Computed values

Crystal  Symmetry  System  Theory  Remark  Result  expt.
AuNiSi$_2$  Pmn2$_1$  -  DFT-LDA  -  density of states within about 0.2 eV of the Fermi energy 0.355 states/eV per atom  -
MnVTa$_2$  P2/m  -1% biaxial strain in the (001) plane  DFT-LDA  -  density of states within about 0.2 eV of the Fermi energy 0.903 states/eV per atom; mean magnitude of the group velocity on the Fermi surface 4.021 10⁵ m/s; strain energy per atom 2.914 meV atom⁻¹; average in-plane stress (tensile positive) -2.981 GPa  -
ordered Ta$_{0.5}$Nb$_{0.5}$C  Imm2  on the lattice of TaNbN2  RPBE  -  density of states within about 0.2 eV of the Fermi energy 0.773 states/eV per atom; mean magnitude of the group velocity on the Fermi surface 3.430 10⁵ m/s  -
RuPbAs$_2$  R3m  at 4 GPa  DFT (PBE)  -  density of states within about 0.2 eV of the Fermi energy 0.741 states/eV per atom  -
W2CoB2  Immm  +1% uniaxial strain along [100]  DFT (PBEsol)  -  density of states within about 0.2 eV of the Fermi energy 0.480 states/eV per atom; strain energy per atom 1.320 meV atom⁻¹; uniaxial stress (tension positive) 4.347 GPa  -
Bi2RuAlO6  Fm-3m  -  DFT-LDA  -  density of states within about 0.2 eV of the Fermi energy 0.457 states/eV per atom  -
TaP (tantalum phosphide)  Fm$\bar{3}$m  -  PBEsol+SOC  -  density of states within about 0.2 eV of the Fermi energy 0.693 states/eV per atom  -
ReIrCu2N6  R-3  at 16 GPa  r2SCAN meta-GGA  -  density of states within about 0.2 eV of the Fermi energy 0.530 states/eV per atom  -
MoNbS$_2$Se$_2$  P$\bar{6}$m2  +1.5% biaxial strain in the (0001) plane  PBE+D3(BJ)  -  density of states within about 0.2 eV of the Fermi energy 0.503 states/eV per atom; strain energy per atom 6.117 meV atom⁻¹; average in-plane stress (tensile positive) 3.368 GPa  -
NbC (niobium carbide)  Fm$\bar{3}$m  on the lattice of VC  AM05  -  density of states within about 0.2 eV of the Fermi energy 0.291 states/eV per atom; mean magnitude of the group velocity on the Fermi surface 9.512 10⁵ m/s  -
Co$_2$NiNb  P4/mmm  on the lattice of NbRhCo2  DFT-LDA  -  density of states within about 0.2 eV of the Fermi energy 0.868 states/eV per atom; mean magnitude of the group velocity on the Fermi surface 2.054 10⁵ m/s; spin polarisation of the electronic states near the Fermi level -42.01 %; maximum spin magnetic moment on a single atom 0.333 μB  -
Ta2NbCN2  Pm  +0.75% uniaxial strain along [010]  r2SCAN meta-GGA  -  density of states within about 0.2 eV of the Fermi energy 0.210 states/eV per atom; strain energy per atom 1.240 meV atom⁻¹; uniaxial stress (tension positive) 4.579 GPa  -
BiInS$_2$  P$\bar{6}$m2  -  AM05  -  density of states within about 0.2 eV of the Fermi energy 0.221 states/eV per atom; mean magnitude of the group velocity on the Fermi surface 3.943 10⁵ m/s  -
B31 nickel monosilicide  -  -  DFT (PBE)  -  density of states within about 0.2 eV of the Fermi energy 0.258 states/eV per atom  -
Pb$_2$Ti$_2$Ca  P4/nmm  at 8 GPa  DFT (PBEsol)  -  density of states within about 0.2 eV of the Fermi energy 1.551 states/eV per atom  -
Pt$_3$Pd$_3$CoMn  Pmm2  -  DFT-LDA  -  density of states within about 0.2 eV of the Fermi energy 1.342 states/eV per atom; spin polarisation of the electronic states near the Fermi level -38.79 %; maximum spin magnetic moment on a single atom 3.769 μB  -
Co  Fm-3m  -  DFT (PBE)  -  density of states within about 0.2 eV of the Fermi energy 1.179 states/eV per atom; mean magnitude of the group velocity on the Fermi surface 3.719 10⁵ m/s; spin polarisation of the electronic states near the Fermi level -73.54 %; Hill shear modulus 104.3 GPa; E$_{Hill}$ 269.6 GPa; elastic modulus C$_{11}$ 298.9 GPa  Young's modulus 199.7 GPa (β (fcc), 298 K), C11 225 GPa (298 K); Co (P63/mmc): shear modulus 78.5 GPa (298 K)
NbZrHfN$_3$  Imm2  -0.8% biaxial strain in the (001) plane  r2SCAN meta-GGA  -  density of states within about 0.2 eV of the Fermi energy 0.302 states/eV per atom  -
InSe (indium monoselenide)  P6$_3$/mmc  -  MS2  -  density of states within about 0.2 eV of the Fermi energy 0.360 states/eV per atom  -
WAs$_2$ (tungsten diarsenide)  C2/m  +1.5% uniaxial strain along [100]  r2SCAN meta-GGA  -  density of states within about 0.2 eV of the Fermi energy 0.394 states/eV per atom  -
FeCoN$_2$  P$\bar{4}$m2  +0.8% biaxial strain in the (001) plane  DFT (PBEsol)  -  density of states within about 0.2 eV of the Fermi energy 0.641 states/eV per atom; mean magnitude of the group velocity on the Fermi surface 3.366 10⁵ m/s; strain energy per atom 1.164 meV atom⁻¹; average in-plane stress (tensile positive) 2.250 GPa  -
AlPN$_2$  P$\bar{6}$m2  -  DFT-LDA  -  density of states within about 0.2 eV of the Fermi energy 0.383 states/eV per atom; mean magnitude of the group velocity on the Fermi surface 5.043 10⁵ m/s  -
RhMn$_3$N  Pm$\bar{3}$m  -  DFT (PBEsol)  doubtful  density of states within about 0.2 eV of the Fermi energy 1.293 states/eV per atom; Drude plasma energy ħω_p averaged over directions 5.116 eV; direction-averaged ρλ 5.839 10⁻¹⁶ Ω m²  -
ReW  Pm$\bar{3}$m  at 16 GPa  DFT-LDA  -  density of states within about 0.2 eV of the Fermi energy 0.816 states/eV per atom  -
TbN  Fm-3m  +1.6% uniaxial strain along [111]  DFT (PBEsol)  doubtful  density of states within about 0.2 eV of the Fermi energy 2.013 states/eV per atom; spin polarisation of the electronic states near the Fermi level -96.39 %  -
CrYGe$_2$  Cmcm  -  DFT (PBEsol)  -  density of states within about 0.2 eV of the Fermi energy 0.655 states/eV per atom; spin polarisation of the electronic states near the Fermi level -4.21 %; maximum spin magnetic moment on a single atom 2.315 μB  -
Cd$_2$Ni$_3$Co$_3$N$_2$  Pmmm  +3% uniaxial strain along [100]  DFT (PBE)  -  density of states within about 0.2 eV of the Fermi energy 0.844 states/eV per atom; spin polarisation of the electronic states near the Fermi level -52.25 %; maximum spin magnetic moment on a single atom 1.115 μB  -
ordered W$_{0.5}$Mo$_{0.5}$N  P3m1  -  LDA (VWN)  -  density of states within about 0.2 eV of the Fermi energy 0.676 states/eV per atom; mean magnitude of the group velocity on the Fermi surface 3.542 10⁵ m/s  -
TaNb2C3  Immm  +3% shear strain between [010] and [100]  DFT (PBE)  -  density of states within about 0.2 eV of the Fermi energy 0.338 states/eV per atom; strain energy per atom 5.223 meV atom⁻¹; shear stress τ 5.056 GPa  -
Sb$_2$GaAs$_3$  I$\bar{4}$m2  -  DFT-LDA  -  density of states within about 0.2 eV of the Fermi energy 0.291 states/eV per atom  -
C15 Ir$_2$Y  Fd$\bar{3}$m  +1% biaxial strain in the (001) plane  PBE+rVV10L  -  density of states within about 0.2 eV of the Fermi energy 0.616 states/eV per atom  -
CuSe  P63/mmc  -  r2SCAN meta-GGA  -  density of states within about 0.2 eV of the Fermi energy 0.595 states/eV per atom; mean magnitude of the group velocity on the Fermi surface 5.667 10⁵ m/s  -